Calculated properties

r²SCAN run on MgGa₂SnAs₄ (I4̄) finished: volume = 25.1 Å³ per atom
r²SCAN+rVV10 run on BiSc₇S₅ (Cmcm) finished: volume = 19.1 Å³ per atom
r²SCAN+U run on LiMnBO₃ (P6̄) finished: volume = 10.1 Å³ per atom; vs expt.: volume 10.11 Å³/atom (diffraction)
HSE run on Sc₃MoN₄ (Pm3̄m) finished: volume = 10.9 Å³ per atom
r²SCAN run on SrAg6Si2 (P4/mmm) finished: volume = 19.0 Å³ per atom
r²SCAN run on Ba₇Co₆O₁₉ (C2/m) finished: volume = 13.2 Å³ per atom
r²SCAN run on Mg₂InN (P6₃/mmc) finished: volume = 17.0 Å³ per atom
GGA-PBEsol run on Tb16AlP15 (Im-3m) finished: volume = 22.4 Å³ per atom